Relaxed structures from a DFT study of Nb on Ge's site in GeSe (Pnma)

They can include metastable forms and reference structures, such as a clean host or a free molecule. Learned potentials proposed many of the starting structures, and made any amorphous part.

A periodic cell (Ge23NbSe24, charge +3), relaxed in r2SCAN+rVV10 with forces of up to 0.18 eV/Å left:
48
Lattice="0 -3.7969 -9.0978 0 -11.3908 0 -10.9665 0 -4.5489" pbc="T T T"
Se -9.512 -12.317 -11.781
Se -9.497 -4.697 -11.708
Se -9.28 -8.522 -11.551
Ge -7.078 -12.378 -10.848
Ge -6.878 -8.497 -10.775
Ge -7.064 -4.635 -10.71
Ge -1.415 -12.499 -9.658
Ge -1.391 -4.603 -9.663
Ge -1.352 -8.644 -9.342
Se -7.365 -10.453 -9.187
Se -7.316 -6.587 -9.083
Se -7.637 -2.749 -9.142
Se -3.847 -8.604 -8.96
Se -3.724 -4.777 -8.985
Se -3.783 -12.454 -8.937
Ge -9.777 -10.376 -8.454
Ge -9.789 -6.586 -8.398
Ge -10.171 -2.804 -8.219
Ge -4.114 -10.521 -7.264
Ge -4.031 -6.699 -7.26
Ge -3.957 -2.95 -7.24
Se -1.579 -10.46 -6.872
Se -1.51 -6.703 -6.864
Se -1.346 -2.857 -6.917
Se -9.298 -4.718 -6.758
Se -9.445 -12.144 -6.596
Se -9.422 -8.583 -6.627
Ge -6.718 -4.624 -6.318
Ge -6.89 -12.211 -6.229
Ge -6.852 -8.545 -6.221
Ge -0.801 -4.821 -5.308
Ge -0.961 -12.299 -5.246
Ge -1.222 -8.585 -5.148
Se -3.488 -12.468 -4.637
Se -3.729 -8.563 -4.595
Se -6.985 -6.551 -4.621
Se -7.042 -2.769 -4.571
Se -7.434 -10.396 -4.539
Se -3.296 -4.782 -4.443
Nb -10.143 -10.439 -4.264
Ge -9.489 -6.472 -4.283
Ge -9.53 -2.956 -4.216
Ge -4.212 -10.556 -3.058
Ge -4.027 -6.661 -2.877
Ge -3.931 -2.886 -2.903
Se -1.789 -10.465 -2.313
Se -1.585 -6.725 -2.041
Se -1.519 -2.847 -1.969

A periodic cell (Ge23NbSe24, charge +1, atomic moments summing to 1.4 μB), relaxed in r2SCAN+rVV10 with forces of up to 0.11 eV/Å left:
48
Lattice="0 -3.7969 -9.0978 0 -11.3908 0 -10.9665 0 -4.5489" pbc="T T T"
Nb -10.141 -14.407 -13.193
Se -9.462 -12.388 -11.588
Se -9.428 -4.815 -11.455
Se -9.254 -8.582 -11.433
Ge -6.988 -12.366 -10.849
Ge -6.79 -8.51 -10.801
Ge -6.952 -4.62 -10.776
Ge -1.326 -8.592 -9.473
Se -7.223 -10.449 -9.167
Se -7.095 -6.569 -9.134
Se -7.386 -2.742 -9.076
Se -3.735 -12.421 -9.019
Se -3.826 -8.583 -9.01
Se -3.688 -4.761 -9.016
Ge -9.581 -6.578 -8.613
Ge -9.666 -10.377 -8.541
Ge -9.863 -2.781 -8.337
Ge -4.123 -10.515 -7.342
Ge -4.084 -6.694 -7.318
Ge -3.984 -2.904 -7.339
Se -9.363 -8.485 -6.888
Se -1.617 -10.425 -6.817
Se -1.587 -6.682 -6.804
Se -9.308 -4.746 -6.847
Se -1.397 -2.883 -6.848
Se -9.394 -12.136 -6.669
Ge -6.806 -4.666 -6.277
Ge -6.869 -12.202 -6.171
Ge -6.882 -8.548 -6.231
Ge -1.096 -12.287 -5.186
Ge -1.293 -8.563 -5.097
Ge -1.068 -4.822 -5.138
Se -3.659 -12.453 -4.626
Se -7.512 -10.376 -4.553
Se -3.802 -8.567 -4.587
Se -7.112 -6.598 -4.609
Se -7.137 -2.789 -4.564
Se -3.577 -4.756 -4.477
Ge -9.596 -6.614 -4.088
Ge -9.604 -2.922 -4.018
Ge -4.221 -10.541 -2.997
Ge -4.104 -6.68 -2.871
Ge -4.041 -2.86 -2.865
Se -1.761 -10.448 -2.352
Se -1.626 -6.67 -2.145
Se -1.543 -2.82 -2.072
Ge -1.317 -8.641 -0.609
Ge -1.337 -0.806 -0.611

A periodic cell (Ge23NbSe24, charge -1, atomic moments summing to 1.4 μB), relaxed in r2SCAN+rVV10 with forces of up to 0.18 eV/Å left:
48
Lattice="0 -3.7969 -9.0978 0 -11.3908 0 -10.9665 0 -4.5489" pbc="T T T"
Ge -9.761 -10.402 -13.066
Ge -9.812 -6.627 -13.044
Nb -10.37 -14.227 -12.761
Se -9.281 -8.523 -11.408
Se -9.429 -12.232 -11.347
Se -9.414 -4.828 -11.313
Ge -6.898 -12.3 -10.977
Ge -6.878 -4.695 -11.007
Ge -6.77 -8.494 -10.902
Se -7.055 -2.82 -9.277
Se -7.035 -10.416 -9.218
Se -7.009 -6.581 -9.217
Se -3.535 -12.425 -9.005
Se -3.639 -8.569 -9.036
Se -3.523 -4.713 -9.005
Ge -9.523 -10.402 -8.734
Ge -9.497 -6.62 -8.745
Ge -9.521 -2.837 -8.74
Ge -3.991 -10.488 -7.375
Ge -3.957 -6.673 -7.36
Ge -3.998 -2.876 -7.319
Se -9.288 -12.348 -7.072
Se -9.297 -8.517 -7.019
Se -9.264 -4.726 -7.034
Se -1.584 -10.443 -6.674
Se -1.576 -6.632 -6.606
Se -1.547 -2.905 -6.55
Ge -6.867 -4.698 -6.259
Ge -6.95 -12.23 -6.18
Ge -6.952 -8.605 -6.168
Ge -1.345 -12.319 -4.941
Ge -1.395 -8.55 -4.936
Ge -1.375 -4.833 -4.69
Se -3.864 -12.392 -4.563
Se -7.779 -10.441 -4.556
Se -3.918 -8.565 -4.556
Se -7.277 -6.608 -4.603
Se -7.325 -2.817 -4.604
Se -3.898 -4.783 -4.509
Ge -4.201 -10.486 -2.879
Ge -4.145 -6.695 -2.805
Ge -4.065 -2.884 -2.787
Se -1.686 -10.449 -2.446
Se -1.658 -6.694 -2.301
Se -1.592 -2.83 -2.294
Ge -1.208 -4.761 -0.715
Ge -1.135 -8.948 -0.504
Ge -1.134 -0.529 -0.489

A periodic cell (Ge23NbSe24, charge -3), relaxed in r2SCAN+rVV10 with forces of up to 0.29 eV/Å left:
48
Lattice="0 -3.7969 -9.0978 0 -11.3908 0 -10.9665 0 -4.5489" pbc="T T T"
Ge -9.767 -10.42 -13.054
Ge -9.954 -6.566 -13.016
Nb -10.325 -14.254 -12.662
Se -9.284 -8.529 -11.409
Se -9.442 -12.214 -11.326
Se -9.414 -4.858 -11.277
Ge -6.846 -4.74 -11.067
Ge -6.867 -12.317 -11.028
Ge -6.774 -8.505 -10.912
Ge -1.024 -12.853 -9.455
Ge -0.98 -4.207 -9.468
Se -7.03 -2.847 -9.348
Se -7.03 -10.445 -9.244
Se -7.001 -6.592 -9.23
Se -3.699 -8.568 -9.016
Se -3.399 -4.679 -8.97
Se -3.454 -12.419 -8.894
Ge -9.534 -10.428 -8.793
Ge -9.507 -6.628 -8.818
Ge -9.496 -2.845 -8.793
Ge -3.978 -10.497 -7.309
Ge -3.926 -6.62 -7.345
Ge -3.937 -2.881 -7.238
Se -9.303 -12.372 -7.122
Se -9.314 -8.513 -7.062
Se -9.308 -4.746 -7.081
Se -1.584 -10.425 -6.605
Se -1.576 -6.637 -6.571
Se -1.461 -2.866 -6.473
Ge -6.916 -4.697 -6.293
Ge -6.976 -12.229 -6.2
Ge -6.997 -8.648 -6.189
Ge -1.401 -12.292 -4.839
Ge -1.449 -8.548 -4.843
Se -7.435 -2.814 -4.656
Se -3.926 -12.375 -4.581
Se -3.984 -8.54 -4.589
Se -7.302 -6.626 -4.631
Se -3.956 -4.756 -4.564
Ge -1.422 -4.772 -4.589
Se -7.822 -10.466 -4.532
Ge -4.258 -10.443 -2.833
Ge -4.2 -6.677 -2.848
Ge -4.136 -2.871 -2.823
Se -1.796 -10.41 -2.427
Se -1.677 -2.867 -2.365
Se -1.743 -6.717 -2.292
Ge -1.319 -4.776 -0.752

A periodic cell (Ge23NbSe24, charge -2, atomic moments summing to 0.7 μB), relaxed in r2SCAN+rVV10 with forces of up to 0.21 eV/Å left:
48
Lattice="0 -3.7969 -9.0978 0 -11.3908 0 -10.9665 0 -4.5489" pbc="T T T"
Ge -9.738 -10.401 -13.079
Ge -9.789 -6.614 -13.058
Nb -10.368 -14.238 -12.665
Se -9.266 -8.518 -11.422
Se -9.467 -12.2 -11.336
Se -9.396 -4.856 -11.305
Ge -6.928 -12.3 -11.01
Ge -6.861 -4.705 -11.029
Ge -6.761 -8.494 -10.892
Ge -1.069 -12.856 -9.478
Se -7.075 -2.821 -9.318
Se -7.058 -10.424 -9.228
Se -7.002 -6.579 -9.217
Se -3.504 -12.44 -8.964
Se -3.683 -8.565 -9.034
Se -3.473 -4.684 -8.989
Ge -9.496 -6.613 -8.778
Ge -9.541 -10.393 -8.71
Ge -9.531 -2.848 -8.749
Ge -4.005 -10.501 -7.369
Ge -3.97 -6.632 -7.369
Ge -4.007 -2.893 -7.302
Se -9.306 -12.366 -7.074
Se -9.299 -8.485 -7.015
Se -9.271 -4.736 -7.038
Se -1.601 -10.441 -6.666
Se -1.594 -6.631 -6.601
Se -1.512 -2.907 -6.494
Ge -6.859 -4.712 -6.287
Ge -6.964 -12.196 -6.189
Ge -6.968 -8.633 -6.171
Ge -1.387 -12.3 -4.897
Ge -1.413 -8.542 -4.946
Se -3.91 -12.402 -4.586
Se -7.265 -6.622 -4.608
Ge -1.401 -4.821 -4.625
Se -7.312 -2.809 -4.641
Se -7.807 -10.447 -4.52
Se -3.935 -8.568 -4.549
Se -3.925 -4.782 -4.52
Ge -4.23 -10.504 -2.875
Ge -4.137 -6.696 -2.802
Ge -4.103 -2.889 -2.804
Se -1.727 -10.419 -2.439
Se -1.672 -6.706 -2.285
Se -1.638 -2.847 -2.331
Ge -1.268 -4.763 -0.731
Ge -1.025 -0.411 -0.499

A periodic cell (Ge23NbSe24, atomic moments summing to 2 μB), relaxed in r2SCAN+rVV10 with forces of up to 0.14 eV/Å left:
48
Lattice="0 -3.7969 -9.0978 0 -11.3908 0 -10.9665 0 -4.5489" pbc="T T T"
Ge -9.677 -6.652 -13.091
Nb -10.384 -14.225 -12.873
Se -9.424 -12.245 -11.41
Se -9.258 -8.535 -11.44
Se -9.42 -4.813 -11.382
Ge -6.926 -12.315 -10.966
Ge -6.892 -4.696 -10.993
Ge -6.767 -8.507 -10.877
Ge -1.266 -8.545 -9.524
Se -7.113 -2.83 -9.279
Se -7.089 -10.427 -9.219
Se -7.024 -6.588 -9.212
Se -3.683 -12.396 -8.974
Se -3.755 -8.566 -8.996
Se -3.63 -4.747 -9.023
Ge -9.561 -10.419 -8.697
Ge -9.505 -6.62 -8.72
Ge -9.558 -2.867 -8.697
Ge -4.105 -10.477 -7.309
Ge -4.082 -6.657 -7.337
Ge -4.037 -2.902 -7.329
Se -9.289 -12.362 -7.044
Se -9.307 -8.516 -6.995
Se -9.242 -4.744 -6.999
Se -1.636 -10.428 -6.711
Se -1.628 -6.652 -6.707
Se -1.539 -2.864 -6.659
Ge -6.822 -4.705 -6.286
Ge -6.924 -12.224 -6.202
Ge -6.934 -8.616 -6.192
Ge -1.27 -12.277 -5.01
Ge -1.353 -8.541 -5
Ge -1.208 -4.819 -4.975
Se -7.74 -10.446 -4.589
Se -7.18 -6.615 -4.609
Se -7.224 -2.82 -4.613
Se -3.783 -12.415 -4.542
Se -3.857 -8.534 -4.531
Se -3.707 -4.767 -4.402
Ge -9.636 -6.607 -4.021
Ge -4.239 -10.488 -2.9
Ge -4.115 -6.689 -2.762
Ge -4.034 -2.855 -2.748
Se -1.749 -10.434 -2.348
Se -1.61 -6.693 -2.104
Se -1.534 -2.808 -2.12
Ge -1.278 -8.694 -0.574
Ge -1.225 -0.792 -0.602

A periodic cell (Ge23NbSe24, charge +3), relaxed in r2SCAN+rVV10:
48
Lattice="0 -3.7969 -9.0978 0 -11.3908 0 -10.9665 0 -4.5489" pbc="T T T"
Se -9.558 -12.333 -11.751
Se -9.527 -4.686 -11.687
Se -9.313 -8.512 -11.493
Ge -7.086 -12.353 -10.834
Ge -6.887 -8.473 -10.755
Ge -7.087 -4.604 -10.71
Ge -1.421 -12.502 -9.671
Ge -1.396 -4.61 -9.659
Ge -1.366 -8.632 -9.353
Se -7.361 -10.432 -9.165
Se -7.299 -6.549 -9.073
Se -7.62 -2.718 -9.119
Se -3.793 -12.455 -8.957
Se -3.865 -8.611 -8.964
Se -3.735 -4.773 -8.985
Ge -9.775 -10.368 -8.45
Ge -9.778 -6.568 -8.41
Ge -10.142 -2.789 -8.214
Ge -4.146 -10.531 -7.283
Ge -4.088 -6.698 -7.28
Ge -4.003 -2.942 -7.278
Se -1.623 -10.439 -6.853
Se -1.392 -2.849 -6.906
Se -1.571 -6.693 -6.844
Se -9.333 -4.712 -6.756
Se -9.466 -12.128 -6.586
Se -9.453 -8.564 -6.646
Ge -6.772 -4.62 -6.278
Ge -6.917 -12.193 -6.183
Ge -6.893 -8.517 -6.192
Ge -0.895 -4.818 -5.281
Ge -1.044 -12.285 -5.233
Ge -1.27 -8.573 -5.137
Se -3.568 -12.477 -4.615
Se -3.778 -8.582 -4.573
Se -7.051 -6.54 -4.589
Se -7.487 -10.367 -4.52
Se -7.104 -2.759 -4.537
Se -3.385 -4.78 -4.415
Nb -10.154 -10.441 -4.25
Ge -9.552 -6.468 -4.213
Ge -9.584 -2.948 -4.168
Ge -4.235 -10.564 -3.032
Ge -4.073 -6.683 -2.857
Ge -4.001 -2.881 -2.87
Se -1.786 -10.476 -2.318
Se -1.612 -6.721 -2.047
Se -1.551 -2.849 -1.978

A periodic cell (Ge23NbSe24, charge +1, atomic moments summing to 1.4 μB), relaxed in r2SCAN+rVV10:
48
Lattice="0 -3.7969 -9.0978 0 -11.3908 0 -10.9665 0 -4.5489" pbc="T T T"
Nb -10.151 -14.002 -13.162
Se -9.404 -12.16 -11.51
Se -9.481 -4.632 -11.528
Se -9.285 -8.409 -11.444
Ge -6.943 -12.222 -10.859
Ge -6.83 -8.411 -10.784
Ge -6.988 -4.624 -10.805
Ge -1.349 -8.594 -9.507
Se -7.282 -2.718 -9.172
Se -7.228 -10.333 -9.145
Se -7.202 -6.534 -9.075
Se -3.757 -12.458 -8.962
Se -3.835 -8.614 -9.008
Se -3.722 -4.803 -9.043
Ge -9.686 -10.38 -8.521
Ge -9.675 -6.573 -8.459
Ge -9.737 -2.782 -8.517
Ge -4.116 -10.515 -7.301
Ge -4.112 -6.695 -7.339
Ge -3.968 -2.971 -7.312
Se -9.343 -12.271 -6.866
Se -9.305 -4.666 -6.852
Se -1.384 -2.833 -6.873
Se -1.616 -10.445 -6.818
Se -1.603 -6.712 -6.834
Se -9.432 -8.583 -6.68
Ge -6.799 -4.619 -6.286
Ge -6.867 -12.192 -6.221
Ge -6.889 -8.525 -6.173
Ge -1.131 -12.293 -5.153
Ge -0.947 -4.839 -5.236
Ge -1.311 -8.574 -5.104
Se -3.672 -12.461 -4.634
Se -3.822 -8.597 -4.582
Se -7.089 -6.525 -4.593
Se -7.162 -2.735 -4.589
Se -7.514 -10.394 -4.546
Se -3.513 -4.817 -4.495
Ge -9.572 -6.459 -4.061
Ge -9.642 -2.782 -4.065
Ge -4.224 -10.568 -2.994
Ge -4.116 -6.696 -2.889
Ge -4.053 -2.923 -2.905
Se -1.779 -10.501 -2.32
Se -1.6 -2.899 -2.157
Se -1.631 -6.748 -2.105
Ge -1.395 -8.719 -0.604
Ge -1.308 -0.938 -0.602

A periodic cell (Ge23NbSe24, charge -3), relaxed in r2SCAN+rVV10 with forces of up to 0.31 eV/Å left:
48
Lattice="0 -3.7969 -9.0978 0 -11.3908 0 -10.9665 0 -4.5489" pbc="T T T"
Ge -9.731 -10.427 -13.035
Ge -10.197 -6.489 -12.942
Nb -10.284 -14.302 -12.657
Se -9.276 -8.57 -11.383
Se -9.407 -12.257 -11.332
Se -9.385 -4.871 -11.239
Ge -6.807 -4.801 -11.075
Ge -6.832 -12.369 -11.03
Ge -6.779 -8.552 -10.943
Ge -0.987 -12.885 -9.456
Se -6.985 -2.895 -9.354
Se -6.973 -10.496 -9.251
Se -6.961 -6.642 -9.244
Se -3.643 -8.611 -9.022
Se -3.335 -4.72 -8.989
Se -3.409 -12.461 -8.883
Ge -9.473 -10.461 -8.829
Ge -9.464 -6.674 -8.815
Ge -9.456 -2.879 -8.785
Ge -3.876 -6.659 -7.374
Ge -3.934 -10.53 -7.301
Ge -3.898 -2.933 -7.24
Se -9.265 -12.402 -7.131
Se -9.278 -8.562 -7.069
Se -9.281 -4.79 -7.085
Se -1.542 -10.463 -6.586
Se -1.528 -6.672 -6.571
Se -1.427 -2.903 -6.472
Ge -6.956 -12.307 -6.168
Ge -6.973 -8.687 -6.176
Ge -6.907 -4.69 -6.248
Ge -1.373 -12.335 -4.822
Ge -1.401 -8.6 -4.811
Se -3.903 -12.421 -4.592
Se -3.943 -8.561 -4.603
Se -7.275 -6.657 -4.622
Se -3.913 -4.803 -4.563
Ge -1.374 -4.781 -4.571
Se -7.531 -2.848 -4.637
Se -7.785 -10.507 -4.523
Ge -4.232 -10.471 -2.858
Ge -4.157 -6.715 -2.842
Ge -4.115 -2.914 -2.832
Se -1.769 -10.44 -2.451
Se -1.647 -2.904 -2.377
Se -1.69 -6.762 -2.28
Ge -1.265 -4.812 -0.759
Ge -0.923 -0.447 -0.385

A periodic cell (Ge23NbSe24, charge +1, atomic moments summing to 1.4 μB), relaxed in r2SCAN+rVV10:
48
Lattice="0 -3.7969 -9.0978 0 -11.3908 0 -10.9665 0 -4.5489" pbc="T T T"
Nb -10.2 -14.076 -13.119
Se -9.391 -12.214 -11.498
Se -9.493 -4.695 -11.498
Se -9.281 -8.464 -11.438
Ge -6.919 -12.273 -10.894
Ge -6.817 -8.457 -10.807
Ge -6.983 -4.685 -10.842
Ge -1.317 -8.57 -9.496
Se -7.189 -10.387 -9.172
Se -7.22 -2.778 -9.205
Se -7.178 -6.585 -9.09
Se -3.802 -8.593 -8.991
Se -3.65 -4.782 -9.032
Se -3.751 -12.45 -8.937
Ge -9.648 -10.431 -8.569
Ge -9.669 -2.835 -8.583
Ge -9.652 -6.622 -8.491
Ge -4.112 -10.495 -7.288
Ge -4.082 -6.671 -7.328
Ge -3.961 -2.971 -7.297
Se -9.312 -12.336 -6.93
Se -9.292 -4.707 -6.888
Se -1.62 -10.437 -6.78
Se -1.596 -6.709 -6.797
Se -1.393 -2.833 -6.823
Se -9.435 -8.625 -6.719
Ge -6.806 -4.671 -6.294
Ge -6.868 -12.236 -6.214
Ge -6.916 -8.591 -6.168
Ge -0.957 -4.843 -5.189
Ge -1.166 -12.281 -5.11
Ge -1.336 -8.569 -5.056
Se -3.697 -12.456 -4.614
Se -3.849 -8.572 -4.573
Se -7.113 -6.576 -4.604
Se -7.182 -2.788 -4.598
Se -7.566 -10.456 -4.543
Se -3.516 -4.8 -4.443
Ge -9.655 -2.838 -4.05
Ge -9.583 -6.519 -4.048
Ge -4.254 -10.546 -2.987
Ge -4.127 -6.685 -2.853
Ge -4.029 -2.899 -2.849
Se -1.797 -10.466 -2.342
Se -1.634 -6.732 -2.083
Se -1.56 -2.859 -2.14
Ge -1.396 -8.71 -0.59
Ge -1.255 -0.866 -0.637

A periodic cell (Ge23NbSe24, charge +1, atomic moments summing to 1.4 μB), relaxed in r2SCAN+rVV10 with forces of up to 0.11 eV/Å left:
48
Lattice="0 -3.7969 -9.0978 0 -11.3908 0 -10.9665 0 -4.5489" pbc="T T T"
Nb -10.145 -14.014 -13.133
Se -9.389 -12.172 -11.478
Se -9.475 -4.639 -11.505
Se -9.278 -8.421 -11.416
Ge -6.907 -12.234 -10.854
Ge -6.816 -8.408 -10.77
Ge -6.966 -4.628 -10.808
Ge -1.315 -8.613 -9.521
Se -7.228 -2.73 -9.158
Se -7.197 -10.347 -9.133
Se -7.173 -6.527 -9.062
Se -3.707 -4.826 -9.058
Se -3.761 -12.485 -8.999
Se -3.809 -8.638 -9.029
Ge -9.657 -10.388 -8.531
Ge -9.658 -6.584 -8.467
Ge -9.684 -2.791 -8.542
Ge -4.108 -6.728 -7.358
Ge -4.118 -10.542 -7.34
Ge -3.981 -2.99 -7.348
Se -9.329 -12.287 -6.882
Se -9.296 -4.671 -6.861
Se -1.392 -2.854 -6.859
Se -1.624 -10.467 -6.809
Se -1.606 -6.739 -6.828
Se -9.419 -8.591 -6.693
Ge -6.809 -4.634 -6.259
Ge -6.865 -12.207 -6.199
Ge -6.887 -8.528 -6.15
Ge -0.976 -4.869 -5.227
Ge -1.178 -12.32 -5.14
Ge -1.311 -8.605 -5.102
Se -3.709 -12.489 -4.628
Se -3.822 -8.623 -4.573
Se -7.103 -6.535 -4.567
Se -7.172 -2.75 -4.563
Se -7.522 -10.405 -4.533
Se -3.534 -4.849 -4.487
Ge -9.586 -6.475 -4.028
Ge -9.651 -2.791 -4.043
Ge -4.227 -10.59 -2.982
Ge -4.111 -6.729 -2.872
Ge -4.068 -2.956 -2.889
Se -1.771 -10.536 -2.328
Se -1.594 -2.925 -2.166
Se -1.619 -6.782 -2.105
Ge -1.382 -8.759 -0.612
Ge -1.287 -0.966 -0.609

A periodic cell (Ge47NbSe48, charge +1, atomic moments summing to 1.4 μB), relaxed in r2SCAN+rVV10:
96
Lattice="-10.9665 0 9.0978 10.9665 0 9.0978 0 11.3908 9.0978" pbc="T T T"
Se -1.417 0.922 2.256
Ge -1.234 2.915 3.964
Se 3.833 0.933 4.395
Ge 1.352 0.934 5.031
Ge 1.321 4.73 5.06
Ge -4.101 0.948 6.203
Se 1.623 2.82 6.74
Se -1.619 0.942 6.815
Se -1.61 4.756 6.85
Se 1.608 6.608 6.797
Ge 4.12 2.827 7.306
Ge -1.381 2.832 8.533
Ge -1.345 6.632 8.596
Se 3.889 0.93 9.017
Se 3.88 4.709 9.019
Se -7.489 0.979 9.149
Se -3.902 2.829 9.086
Se 7.225 2.827 9.109
Se -3.857 6.649 9.092
Nb -10.161 0.78 9.591
Ge 1.388 0.931 9.596
Ge 1.379 4.691 9.61
Ge 1.353 8.434 9.615
Ge -4.141 0.935 10.796
Ge 6.991 0.963 10.818
Ge -4.162 4.732 10.783
Ge 6.86 4.74 10.791
Ge -4.103 8.524 10.825
Se -9.497 2.809 11.212
Se -1.639 0.932 11.337
Se 1.637 2.811 11.318
Se -1.65 4.724 11.346
Se 1.643 6.564 11.32
Se 1.545 10.331 11.28
Se -1.606 8.486 11.373
Ge -6.966 2.815 11.77
Ge 4.072 10.421 11.796
Ge 4.13 2.812 11.905
Ge 4.146 6.61 11.885
Ge -6.895 6.685 11.958
Ge -1.38 2.824 13.039
Ge -1.351 6.585 13.073
Ge -1.266 10.347 13.088
Se -7.167 4.709 13.537
Se 3.852 8.537 13.544
Se 3.856 0.934 13.633
Se 7.203 2.838 13.6
Se -3.9 2.852 13.571
Se 3.885 4.712 13.601
Se -3.793 10.437 13.602
Se -3.862 6.62 13.652
Se 7.159 6.667 13.684
Se -7.211 8.586 13.697
Ge 1.375 4.763 14.123
Ge 1.357 8.528 14.138
Ge 1.354 0.979 14.183
Ge -4.286 0.936 15.216
Ge -4.12 4.703 15.337
Ge 6.873 4.724 15.33
Ge -4.114 8.544 15.327
Ge 6.855 8.569 15.355
Se -1.753 0.941 15.769
Se 1.601 2.873 15.849
Se 1.633 6.642 15.84
Se 1.619 10.439 15.833
Se -1.585 4.694 15.918
Se -1.621 8.524 15.913
Se 9.406 8.611 16.016
Ge -6.839 6.63 16.416
Ge 4.123 6.641 16.426
Ge 4.109 10.432 16.397
Ge 4.075 2.805 16.546
Ge -6.888 10.525 16.581
Ge -1.303 2.739 17.495
Ge 9.589 10.593 17.536
Ge -1.346 6.629 17.621
Ge -1.386 10.432 17.615
Se -7.114 8.503 18.146
Se 3.875 8.55 18.114
Se 3.819 4.775 18.163
Se -3.854 6.613 18.159
Se -3.907 10.442 18.174
Se 7.196 10.466 18.235
Ge 1.308 4.789 18.696
Ge 1.371 8.556 18.692
Ge -4.167 8.519 19.858
Se 1.593 6.676 20.417
Se -1.649 8.54 20.416
Se 1.623 10.434 20.4
Se -1.605 4.781 20.457
Ge 4.101 10.421 21.048
Ge -1.314 6.685 22.135
Ge -1.374 10.426 22.123
Se -3.89 10.402 22.681
Ge 1.238 8.573 23.425
Se 1.541 10.596 25.163

A periodic cell (Ge47NbSe48, charge -1, atomic moments summing to 1.4 μB), relaxed in r2SCAN+rVV10:
96
Lattice="-10.9665 0 9.0978 10.9665 0 9.0978 0 11.3908 9.0978" pbc="T T T"
Se -1.559 0.951 2.506
Ge -1.314 2.944 4.141
Se 3.854 0.962 4.436
Ge 1.38 0.961 5.042
Ge 1.358 4.784 5.053
Ge -4.116 0.952 6.311
Se 1.642 2.866 6.743
Se 1.642 6.68 6.764
Se -1.613 0.95 6.87
Se -1.628 4.772 6.867
Ge 4.142 2.876 7.269
Ge -1.323 6.726 8.518
Ge -1.381 2.87 8.564
Se 3.929 0.958 8.978
Se 3.906 4.755 8.996
Se -7.725 0.959 9.11
Se 7.345 2.757 9.145
Se -3.886 2.858 9.122
Se -3.826 6.697 9.111
Ge 1.429 0.957 9.553
Ge 1.403 4.743 9.57
Ge 1.303 8.548 9.65
Nb -10.416 0.955 9.963
Ge -4.109 0.949 10.83
Ge 6.899 0.949 10.845
Ge 6.921 4.692 10.804
Ge -4.121 4.787 10.814
Ge -4.035 8.591 10.818
Se 1.669 2.842 11.264
Se 1.65 6.602 11.293
Se -1.611 0.941 11.352
Se -9.464 2.95 11.411
Se -1.62 4.762 11.364
Se 1.508 10.363 11.418
Se -1.577 8.539 11.451
Ge -6.939 2.858 11.805
Ge 4.032 10.458 11.807
Ge 4.165 2.85 11.856
Ge 4.148 6.645 11.863
Ge -6.833 6.667 11.865
Ge -1.357 2.854 13.057
Ge -1.34 6.603 13.136
Ge -1.31 10.348 13.245
Se 3.9 0.952 13.55
Se -7.117 4.763 13.55
Se -3.868 2.87 13.583
Se 3.887 4.738 13.563
Se 3.857 8.547 13.55
Se -7.088 8.569 13.564
Se 7.139 2.858 13.702
Se -3.844 6.635 13.677
Se 7.123 6.647 13.675
Se -3.827 10.438 13.701
Ge 1.391 0.957 14.065
Ge 1.373 4.768 14.092
Ge 1.365 8.528 14.143
Ge -4.178 0.943 15.24
Ge -4.04 4.716 15.384
Ge 6.838 4.765 15.391
Ge -4.12 8.523 15.388
Ge 6.931 8.565 15.383
Se -1.65 0.945 15.682
Se 1.607 2.864 15.754
Se 1.64 10.445 15.836
Se -1.565 4.687 15.93
Se 1.646 6.628 15.85
Se 9.404 8.601 15.939
Se -1.621 8.521 15.957
Ge 4.132 6.6 16.417
Ge -6.835 6.713 16.431
Ge 4.14 10.434 16.364
Ge 4.016 2.733 16.552
Ge -6.951 10.578 16.553
Ge -1.172 2.459 17.632
Ge -1.317 6.565 17.605
Ge 9.795 10.831 17.638
Ge -1.383 10.422 17.661
Se 3.914 8.55 18.089
Se 3.815 4.727 18.151
Se -3.823 6.588 18.195
Se -7.153 8.588 18.158
Se -3.888 10.44 18.208
Se 7.347 10.526 18.251
Ge 1.306 4.761 18.736
Ge 1.413 8.568 18.652
Ge -4.127 8.502 19.891
Se 1.644 6.709 20.379
Se -1.625 8.522 20.445
Se 1.668 10.458 20.355
Se -1.587 4.755 20.537
Ge 4.164 10.448 20.953
Ge -1.357 10.418 22.149
Ge -1.341 6.685 22.219
Se -3.867 10.412 22.682
Ge 1.362 8.539 23.2
Se 1.605 10.442 24.858
